trigonal yttrium aluminum nitride (YAlN₂) (P3m1, no. 156), +1.5% uniaxial strain along [1-100] by PBEsol => volume 14.2 Å³/atom
luzonite-type In₀.₇₅Ga₀.₂₅As (P4̄3m, no. 215) by r²SCAN => volume 27.0 Å³/atom
Ba2Ni2In (R-3m), at 2 GPa by r²SCAN => volume 30.5 Å³/atom
monoclinic Ca₂MgTeO₆ (C2/m, no. 12) by r²SCAN => volume 11.7 Å³/atom
B4 MgO by r²SCAN => volume 11.8 Å³/atom; vs expt.: MgO (Fm-3m): volume 9.35 Å³/atom (300 K, diffraction)
orthorhombic ordered In₀.₅Ga₀.₅S (Pmn2₁, no. 31), -2.4% uniaxial strain along [010] by PET-OMat-S (machine-learned potential) (remark: doubtful: it relaxed to a cell whose proportions differ from the given one's by over 8%) => volume 25.9 Å³/atom
RhPtZnSn (Pmmm) by PBEsol => volume 15.3 Å³/atom
rhombohedral Ca₂InIO₆ (R3, no. 146) by LC-ωPBE => volume 15.3 Å³/atom
orthorhombic aluminum niobium oxide (AlNbO₄) (Cmmm, no. 65), +1.5% uniaxial strain along [100] by PBEsol => volume 10.4 Å³/atom
orthorhombic Mg₃Ta₂NbPt₆ intermetallic (Cmmm, no. 65) by MS-PBEl => volume 15.7 Å³/atom
cubic CuPd₂In intermetallic (Fm3̄m, no. 225) by optB88-vdW => volume 15.9 Å³/atom
Cs2RbKH4 (P4/mmm) by HSE06 => volume 29.5 Å³/atom